Simulation summary

Ta3Mn3Ir3Al2Tl in Imm2, -0.75% equibiaxial strain in (001) / HSE06 hybrid DFT / theoretical electronic band gap: 1.00 eV
Sc4SnC2Sb in P-6m2 / r2SCAN meta-GGA / formation enthalpy: -0.88 eV per atom
Li2InRhO4 in P2/m / DFT (PBEsol) / formation enthalpy: -1.51 eV per atom
MgCd4Se4S in P1 / DFT (PBEsol) / electron effective mass: 0.10 m_0
NaSrSb in F-43m / PBEsol+D3 / theoretical electronic band gap: 1.63 eV
LuIr2 in Fd-3m / DFT (PBEsol) / formation enthalpy: -0.77 eV per atom
CaIrB in P-6m2 / rVV10 / formation enthalpy: -0.56 eV per atom
VPt2Ag in P4/mmm / DFT (PBEsol) / theoretical electronic band gap: 0.00 eV
IrPtSi2 in Pmn21 / DFT (PBEsol) / bulk modulus: 222 GPa
TaAu3Al2 in P4/mmm / DFT (PBEsol) / formation enthalpy: -0.26 eV per atom
LaAl4 in I4/mmm / DFT (PBEsol) / bulk modulus: 75 GPa
In6Te3Se2S in P1 / rVV10 / formation enthalpy: -0.38 eV per atom
TaW2MoN4 in Pmm2 / rev-vdW-DF2 / mean density of states in a window of roughly ±0.2 eV centred on EF: 0.433 states/eV per atom
WSe3 in Pm-3m, +2.4% biaxial strain parallel to (001), zero out-of-plane strain / r2SCAN meta-GGA (remark: doubtful) / E(ε) − E(0): 19.24 meV per atom
CIN in R3m / HSE06+D3 (remark: without LO-TO splitting) / highest phonon wavenumber at q = 0 (without LO–TO splitting): 2309 1/cm; vs measured: highest zone-centre phonon = 2172 cm⁻¹ (78 K, Raman)
LuScCu2O2Se2 in P4mm / TASK / theoretical min. direct gap: 2.260 eV